DFT results

Si2GeSn [P-4m2], biaxially strained by -2% in the (001) plane | PBEsol | cell volume per atom: 23.4 Å^3/atom
Sr2ZrSnO6 [P4/mmm], at 4 GPa | LDA | cell volume per atom: 13.1 Å^3/atom
Al3P2As [C222] | PBEsol | cell volume per atom: 21.2 Å^3/atom
Ti3VO8 [Cmmm], biaxially strained by +1.2% in the (001) plane | PBEsol | cell volume per atom: 10.4 Å^3/atom
chalcopyrite AgGaS2 | MACE-MPA-0 (machine-learned potential) | cell volume per atom: 22.2 Å^3/atom; vs lab value: volume 21.30 Å³/atom (diffraction)
β′-AuZn, at 15 GPa | PBEsol | cell volume per atom: 14.0 Å^3/atom; vs lab value: AuZn (Pm-3m) at ambient pressure: volume 16.23 Å³/atom (diffraction)
AgCuNiSn [Pmn21] | LDA | cell volume per atom: 14.3 Å^3/atom
InCuGa2O4 [P-6m2], biaxially strained by +1.6% in the (10-10) plane | MACE-MPA-0+D3(BJ) (machine-learned potential) | cell volume per atom: 12.4 Å^3/atom
In2AlAs3 [I-4m2] | PBEsol | cell volume per atom: 26.2 Å^3/atom
Ge6SiC5 [Cm] | r2SCAN | cell volume per atom: 13.3 Å^3/atom
SnSi2Ge3 [I-4m2], biaxially strained by -1.5% in the (001) plane | PBEsol | cell volume per atom: 23.0 Å^3/atom
HfSSe [P-6m2] | PBE+D3(BJ) | cell volume per atom: 22.8 Å^3/atom
ZrNiAl [P-62m], -1.5% biaxial strain in the (0001) plane | PBEsol | cell volume per atom: 15.5 Å^3/atom
Au3Na5O4 [I4/mmm] | optB88-vdW | cell volume per atom: 15.8 Å^3/atom
zinc-blende GaBi [F-43m] | rSCAN | cell volume per atom: 32.0 Å^3/atom
Mn3TeO6 [R-3] | MACE-MPA-0 (machine-learned potential) (remark: not the ground state) | cell volume per atom: 12.8 Å^3/atom; vs lab value: volume 12.11 Å³/atom (293 K, diffraction)
TaNbSi2C4 [P3m1], P3m1 order with 30% unlike pairs | PBEsol | cell volume per atom: 12.1 Å^3/atom
HfSnTi2O8 [P2] | MACE-MPA-0 (machine-learned potential) | cell volume per atom: 13.0 Å^3/atom
ScTaO4 [P-4m2] | PBE | cell volume per atom: 10.8 Å^3/atom
ZnSiO3 [Imm2], Imm2 starting structure | PBEsol | cell volume per atom: 8.7 Å^3/atom; vs lab value: ZnSiO3 (C2/c): volume 11.05 Å³/atom (diffraction)
NbP [I41md] | LDA | cell volume per atom: 15.5 Å^3/atom
beta-MgPd3 | SCAN | cell volume per atom: 15.0 Å^3/atom
NaNdS2 [R-3m], biaxially strained by +0.5% in the (0001) plane | PBE | cell volume per atom: 24.6 Å^3/atom
Hf2Zr2Si3Ge [Pm], biaxially strained by +1.2% in the (001) plane | PBEsol | cell volume per atom: 17.4 Å^3/atom
GaAlSe3 [C2/m], at 2 GPa | PET-MAD-S 1.6 (machine-learned potential) | cell volume per atom: 21.8 Å^3/atom
CsPbSnF5 [Fmmm] | PBE | cell volume per atom: 22.1 Å^3/atom
MgCuO2 [P-6m2], biaxially strained by -1% in the (0001) plane | r2SCAN | cell volume per atom: 10.7 Å^3/atom
AlCu [Cmmm] | PBEsol | cell volume per atom: 13.4 Å^3/atom; vs lab value: AlCu (C2/m): volume 14.03 Å³/atom (diffraction)
BaMnAu2 [P4/mmm], biaxially strained by -1% in the (110) plane | SevenNet-0 (machine-learned potential) | cell volume per atom: 24.4 Å^3/atom
SnPtS4 [C2/m] | PET-MAD-S 1.6+D3(BJ) (machine-learned potential) | cell volume per atom: 20.9 Å^3/atom
Ta5Nb [Pmmm] | PET-MAD-S 1.6 (machine-learned potential) | cell volume per atom: 18.4 Å^3/atom
Sr2BiNbO6 [P4/mmm], at 5 GPa | PET-OMAD-S (machine-learned potential) | cell volume per atom: 14.4 Å^3/atom